First-principles data

formula  space group  system  measured  functional  remark  result
ordered BeCd$_{0.5}$Zn$_{0.5}$TeSe  Cm  -  -  revPBE+D3  -  ΔE$_f$ -0.39 eV atom⁻¹
WSSe  R3m  sheet, 4 layers  WSSe (alloy, P63/mmc): optical gap 1.77 eV (1 layer, micro-photoluminescence peak)  r2SCAN  doubtful: the gap is so narrow that the bands may be crossed or inverted  theoretical lowest direct band-gap energy E$_{dir}$ 0.231 eV
wolframite-type NbScO$_4$ (001) surface  P2/c  7.6 Å film  -  SevenNet-0+D3(BJ) (machine-learned potential)  -  E$_{surf}$ 1.48 J m⁻²
ordered In$_{0.25}$Ga$_{0.75}$S  -  sheet  -  PBE  doubtful  E$_{vac}$ − E$_{CBM}$ 4.20 eV